First-principles data

Crystal; Symmetry; System; experimental value; Theory; Remark; Result
Sn3Ge5S4Se4; -; sheet, +2% biaxial strain in its plane; -; LDA+SOC; doubtful; ionization energy 5.04 eV
tungstia (WO3); P-421m; -; WO3 (P21/c): density = 7.16 g/cm³ (crystalline, approximate); GGA-PBE; -; "lattice constant a 7.654 Å; lattice constant c 3.919 Å; density 6.708 g/cm³; mean distance to the nearest neighbour 1.810 Å"
cupric selenide (CuSe); P4/nmm; uniaxially strained by -1.5% along [100]; unstrained CuSe (klockmannite, P63/mmc): density = 5.99 g/cm³ (natural mineral); PBE+D3(BJ); -; "lattice constant c 5.263 Å; density 6.604 g/cm³; mean distance to the nearest neighbour 2.425 Å; shortest distance from Se to its first shell of neighbours 2.425 Å; longest distance from Se to its first shell of neighbours 2.425 Å; mean transverse strain 0.495 %"
SnPbSi6; R3m; -; -; GFN1-xTB (tight binding); -; volume 24.6 Å³/atom
Mg2LaPt9; R-3m; -; -; GGA-PBEsol; -; volume 17.6 Å³/atom
Ni6As2P; P-6; (0001) biaxial strain, ε = +0.75%; -; GGA-PBEsol; -; volume 11.8 Å³/atom
BaPbZr2O6; Pmm2; -; -; DFT-LDA; doubtful: it includes the strain energy of another functional's geometry; formation energy -3.21 eV/atom
La2NiTiO6; P4/mmm; -; -; GGA-PBEsol; -; net magnetic moment 0.06 μB/atom
TaNbO5; Imma; -; -; HSEsol; -; calculated smallest direct gap 3.289 eV
PbSnO2; -; nanosheet; -; WC; -; calculated band gap 2.41 eV
Sn3Si5; P-43m; -; -; GGA-PBEsol; -; "density 4.121 g/cm³; mean distance to the nearest neighbour 2.468 Å; lattice constant a 5.849 Å; mean distance from the Sn site to its 4 nearest neighbours 2.580 Å"
HfSi5N8; Pm; -; -; DFT-LDA; doubtful: it includes the strain energy of another functional's geometry; formation energy -1.35 eV/atom
GeSi2C2Sn; Cm; (100) biaxial strain, ε = +1.5%; -; GGA-PBEsol; -; "density of states within about 0.2 eV of the Fermi level 0.111 states/eV per atom; energy relative to the unstrained cell 5.682 meV/atom; mean in-plane stress, positive in tension 3.992 GPa"
cobaltous bromide (CoBr2); -; nanosheet, uniaxial ε = +2.4% along the shortest lattice translation; -; revPBE; -; "largest spin moment on one atom 2.488 μB; energy relative to the unstrained cell -0.180 meV/atom; uniaxial stress, positive in tension 0.622 N/m"
RuCo4Si10; C2/m; at 8 gigapascals; -; GGA-PBE; -; "longest distance from Si to its first shell of neighbours 2.844 Å; change in volume -4.204 %"
Sn5OSe4; I4/mmm; -; -; SevenNet-l3i5 (machine-learned potential); without LO-TO splitting; highest zone-center phonon frequency 304 cm-1
Sb2WO6; Aea2; biaxially strained by -3% in the (001) plane, cell otherwise fixed; -; DFT-LDA; -; mean in-plane stress, positive in tension -8.774 GPa
LiGaO2; R-3m; on the lattice of LiInO2; -; GGA-PBEsol; -; "mean distance to the nearest neighbour 2.165 Å; mean distance from the Ga site to its 6 nearest neighbours 2.106 Å"
RbGeBrI2; Cm; -; -; GGA-PBE; -; hole mass (harmonic mean over directions) 0.336 m_e
rhombohedral elemental antimony; R-3m; -; density = 6.68 g/cm³ (alpha (grey), rhombohedral, 298 K), a = 4.307, c = 11.273 Å (trigonal); GGA-PBE; -; "density 6.363 g/cm³; mean distance to the nearest neighbour 2.954 Å; lattice constant a 4.379 Å; lattice constant c 11.48 Å; mean distance from the Sb site to its 3 nearest neighbours 2.954 Å"
V5B2Si; I4/mcm; -; -; DFT-LDA; -; density of states within about 0.4 eV of the Fermi level 0.495 states/eV per atom
WMoS2Te2; P-6m2; uniaxially strained by -0.5% along [0001]; -; PET-OMAD-S+D3(BJ) (machine-learned potential); -; volume 19.3 Å³/atom
alpha-quartz silicon(IV) oxide; -; at 20 gigapascals; SiO2 (P3221) at ambient pressure: highest zone-centre phonon = 1157 cm⁻¹ (1.5 K, infrared reflectivity fit); GGA-PBE; without LO-TO splitting; highest zone-center phonon frequency 1119 cm-1
Pb2TiVO6; P4/mmm; -; -; SevenNet-l3i5 (machine-learned potential); -; volume 12.3 Å³/atom
In3NPAs; P3m1; -; -; GGA-PBEsol; -; volume 22.7 Å³/atom
Ga3AlN2As2; P3m1; at 2.5 gigapascals; -; r²SCAN+D3(BJ); -; density of states within about 0.2 eV of the Fermi level 0.119 states/eV per atom
In3GaPSb3; Pmm2; -; -; GGA-PBE; -; volume 32.2 Å³/atom
wurtzite InN; P63mc; -1.5% biaxial strain in the (11-20) plane; -; GFN1-xTB (tight binding); -; "energy relative to the unstrained cell 3.162 meV/atom; mean in-plane stress, positive in tension -1.958 GPa"
BaMnSb2; I4/mmm; (001) biaxial strain, ε = +2%; -; DFT-LDA; -; net magnetic moment 0.00 μB/atom
Cu2ZnSnO4; P-3m1; at 2 gigapascals; -; DFT-LDA; -; volume 12.4 Å³/atom
Zr2Nb4C3; P-3m1; -; -; r²SCAN; -; density of states within about 0.2 eV of the Fermi level 0.493 states/eV per atom
CoNi7Si4; P-3m1; at 5 gigapascals; -; SevenNet-0 (machine-learned potential); -; volume 10.7 Å³/atom